Calculated properties

According to r²SCAN+rVV10, ZnZrTe [P-3m1] has a crystallographic density Dx of 6.38 g/cm^3, an atomization energy per atom of 4.01 eV atom⁻¹ and a D(EF) of 0.56 per eV per atom. Experimentally, FeEuO3 (Pnma) has a saturation moment per atom of 0.008 μB (orthoferrite, in a saturating field, weak ferromagnetic moment of canted antiferromagnet). At the r²SCAN+U level, orthoferrite FeEuO₃ [Pnma, no. 62] shows a net spin moment of 0.00 Bohr magnetons per atom. In experiments on LiF (Fm-3m), the electronic permittivity is 1.9 (table mostly at 300 K). According to r²SCAN, wurtzite LiF has a r2SCAN electronic dielectric constant of 1.83. According to r²SCAN+rVV10, HoKRb₂F₆ [P2₁/c, no. 14] (remark: 4f levels left out) has a computed smallest direct band-gap energy Eg,dir of 7.36 eV. At the r²SCAN+D4 level, TiLiTe₂ [P-3m1, no. 164] shows a crystallographic density Dx of 5.47 g/cm^3, an energy above the convex hull of competing phases of 0 meV atom⁻¹ and a D(EF) of 0.29 per eV per atom. According to HSEsol, InMgPTe [Pmn2₁, no. 31] has a computed band gap of 1.88 eV. At the r²SCAN level, Ba(OH)₂·H₂O [Pmc2₁, no. 26] shows a bulk elastic modulus of 41 GPa. According to G₀W₀@r²SCAN, BeHCl [Cmc2₁, no. 36] (start: r²SCAN) has a minimum direct gap from r²SCAN-based G₀W₀ of 8.94 eV and an offset of the smallest direct gap above the band gap in G0W0 starting from r2SCAN of 0.21 eV. At the r²SCAN level, Ni₅Sr [P-3, no. 147] shows a volume per atom of 17.7 A^3/atom. According to DD-r²SCANH with spin-orbit coupling, Cu₂SrSiS₄ [I-42m, no. 121] has a DD-r2SCANH minimum direct gap minus fundamental gap of 0.00 eV. At the derived from G₀W₀@HSE06 level, Cs₂SiH₆ [Fm-3m, no. 225] (start: HSE06) shows a one-shot GW bandgap correction ΔEg on top of HSE06 of 1.70 eV. According to r²SCAN, ReWHfScC₄ [P3m1, no. 156] has a crystallographic density Dx of 12.11 g/cm^3, an energy above the convex hull of competing phases of 55 meV atom⁻¹, an atomization energy per atom of 7.53 eV atom⁻¹ and a D(EF) of 0.08 per eV per atom. Experimentally, MoNaF6 (Fm-3m) has a volume of 17.19 Å³/atom (diffraction). At the r²SCAN+U level, MoNaF₆ [C2/m, no. 12] shows a volume per atom of 16.6 A^3/atom. According to r²SCAN, NbMgO₃F [Pc, no. 7] has a modulus of elasticity in shear of 64.2 GPa and a tensile modulus of 165 GPa. At the r²SCAN level, Nb₃Tl₂Se₆ [R32, no. 155] shows a formation energy per atom of -0.94 eV atom⁻¹. At the PBE level, RbGa3S5 [I212121] shows a net spin moment of 0.00 Bohr magnetons per atom.